Experiment gives unstrained ZrFe6Ge6 (P6/mmm) an ordered moment of 1.96 μB (for Fe, 2 K, powder neutron diffraction).
Q: What does r2SCAN give for hexagonal zirconium iron germanide ZrFe6Ge6 (space group P6/mmm) (+2.4% biaxial strain in the (11-20) plane, other dimensions held)?
A: The density of states within about 0.4 eV of the Fermi level is 0.475 states/eV per atom, the spin polarisation near the Fermi level is -20.56 %, the largest spin moment on one atom is 2.634 μB, the energy relative to the unstrained cell is 15.29 meV/atom and the mean in-plane stress, positive in tension is 7.166 GPa.

Q: What does rVV10 give for monoclinic Pt2Mo2SeTe7 (space group Pm)?
A: The density of states within about 0.4 eV of the Fermi level is 0.469 states/eV per atom.